- ordered Si$_{0.5}$Ge$_{0.5}$ (space group No. 51), -1% biaxial strain in the (001) plane: PET-OMat-S (machine-learned potential) (remark: without LO-TO splitting) maximum zone-center phonon frequency (no LO-TO splitting) 475 1/cm; vs experimental value: Si0.5Ge0.5 (diamond-type random alloy, Fd-3m): highest zone-centre phonon = 490 cm⁻¹ (film, 300 K, Raman scattering)
- C2 Ge2 Si3 Ta1 (space group No. 8): MACE-MPA-0 (machine-learned potential) (remark: without LO-TO splitting) maximum zone-center phonon frequency (no LO-TO splitting) 695 1/cm
- As1 B1, 2D sheet: PBEsol (remark: without LO-TO splitting) maximum zone-center phonon frequency (no LO-TO splitting) 832 1/cm
- Mn1 Ni2 P1 (space group No. 225): MACE-MPA-0 (machine-learned potential) (remark: without LO-TO splitting) maximum zone-center phonon frequency (no LO-TO splitting) 254 1/cm
- fluorite-type CoSi$_{2}$: PBE (remark: without LO-TO splitting) maximum zone-center phonon frequency (no LO-TO splitting) 332 1/cm
- Sn2ScIn (space group Fm-3m): PBE (remark: without LO-TO splitting) maximum zone-center phonon frequency (no LO-TO splitting) 100 1/cm
- CuAu-ordered In$_{0.5}$Ga$_{0.5}$Sb, -2% uniaxial strain along [110]: PBEsol (remark: without LO-TO splitting) maximum zone-center phonon frequency (no LO-TO splitting) 204 1/cm
- Pt2NiZn (space group C2/m): PET-OMat-S (machine-learned potential) (remark: without LO-TO splitting) maximum zone-center phonon frequency (no LO-TO splitting) 234 1/cm
- Al2 Ni1 Rh1 (space group No. 156): PET-OMat-S (machine-learned potential) (remark: without LO-TO splitting) maximum zone-center phonon frequency (no LO-TO splitting) 414 1/cm
- zincblende BN: LDA (remark: without LO-TO splitting) maximum zone-center phonon frequency (no LO-TO splitting) 1068 1/cm; vs experimental value: highest zone-centre phonon = 1055 cm⁻¹ (zinc blende, UV Raman)
- Cd2 Cl6 Zn1, 2D sheet, +3.6% biaxial strain in its plane: WC (remark: without LO-TO splitting) maximum zone-center phonon frequency (no LO-TO splitting) 244 1/cm
- α-GeSe (space group No. 62), -1% biaxial strain in the (100) plane: rVV10 (remark: without LO-TO splitting) maximum zone-center phonon frequency (no LO-TO splitting) 207 1/cm; vs experimental value: unstrained GeSe (gamma, hexagonal layered, P63mc): highest zone-centre phonon = 269 cm⁻¹ (Raman spectroscopy)
- Ge2 W1 (space group No. 139): PBEsol (remark: without LO-TO splitting) maximum zone-center phonon frequency (no LO-TO splitting) 269 1/cm
- rock-salt ScAs (space group Fm-3m): PBE (remark: without LO-TO splitting) maximum zone-center phonon frequency (no LO-TO splitting) 233 1/cm
- O4 Si1 Ti1 (space group No. 65): MACE-MPA-0 (machine-learned potential) (remark: without LO-TO splitting) maximum zone-center phonon frequency (no LO-TO splitting) 833 1/cm
- NaAgClBr (space group R3m): PBEsol (remark: without LO-TO splitting) maximum zone-center phonon frequency (no LO-TO splitting) 168 1/cm
- Cd1 Na4 Tl3 (space group No. 115): PBEsol (remark: without LO-TO splitting) maximum zone-center phonon frequency (no LO-TO splitting) 186 1/cm
- Ga1 N3 Sc2 (space group No. 164), -2.25% biaxial strain in the (0001) plane, other dimensions held: MACE-MPA-0 (machine-learned potential) (remark: without LO-TO splitting) maximum zone-center phonon frequency (no LO-TO splitting) 659 1/cm
- Bi1 Sb5 Tl6 (space group No. 115): PET-OMAD-S (machine-learned potential) (remark: without LO-TO splitting) maximum zone-center phonon frequency (no LO-TO splitting) 141 1/cm
- Ge2 Pt2 Th1 (space group No. 139): PBEsol (remark: without LO-TO splitting) maximum zone-center phonon frequency (no LO-TO splitting) 265 1/cm
- Si2 W1 (space group No. 123): r2SCAN (remark: without LO-TO splitting) maximum zone-center phonon frequency (no LO-TO splitting) 484 1/cm; vs experimental value: Si2 W1 (I4/mmm): highest zone-centre phonon = 450 cm⁻¹ (film, Raman scattering)
- Ir1 Nb2 Si4 Zr1 (space group No. 6): PET-OMat-S (machine-learned potential) (remark: without LO-TO splitting) maximum zone-center phonon frequency (no LO-TO splitting) 449 1/cm
- GeSb2Se2Te2 (space group Imm2): PET-OMAD-S (machine-learned potential) (remark: without LO-TO splitting) maximum zone-center phonon frequency (no LO-TO splitting) 205 1/cm
- graphite (C) (space group No. 194): rVV10 (remark: without LO-TO splitting) maximum zone-center phonon frequency (no LO-TO splitting) 1524 1/cm; vs experimental value: highest zone-centre phonon = 1588 cm⁻¹ (hexagonal graphite, infrared spectroscopy)
- Ga2 In2 O8 Si1 (space group No. 12): MACE-MPA-0 (machine-learned potential) (remark: without LO-TO splitting) maximum zone-center phonon frequency (no LO-TO splitting) 835 1/cm
- wurtzite BeSe, +3% biaxial strain in the (0001) plane: PBEsol (remark: without LO-TO splitting) maximum zone-center phonon frequency (no LO-TO splitting) 545 1/cm; vs experimental value: BeSe (F-43m): highest zone-centre phonon = 501 cm⁻¹ (film, Raman scattering)
- Cu3 Na1 O2 (space group No. 166): PBE (remark: without LO-TO splitting) maximum zone-center phonon frequency (no LO-TO splitting) 612 1/cm
- alpha-CuAlCl$_{4}$, +3% shear strain between [001] and [110]: PBEsol (remark: without LO-TO splitting) maximum zone-center phonon frequency (no LO-TO splitting) 500 1/cm
- Ca1 Ga1 O4 Y1 (space group No. 107): MACE-MPA-0 (machine-learned potential) (remark: without LO-TO splitting) maximum zone-center phonon frequency (no LO-TO splitting) 706 1/cm
- rocksalt TiN: RPBE (remark: without LO-TO splitting) maximum zone-center phonon frequency (no LO-TO splitting) 486 1/cm
- Ge2 Pd3 Pt2 Sn3 (space group No. 156): PET-OMat-S (machine-learned potential) (remark: without LO-TO splitting) maximum zone-center phonon frequency (no LO-TO splitting) 194 1/cm
- Ag1 Au4 La2 Sn1 (space group No. 166): MACE-MPA-0 (machine-learned potential) (remark: without LO-TO splitting) maximum zone-center phonon frequency (no LO-TO splitting) 108 1/cm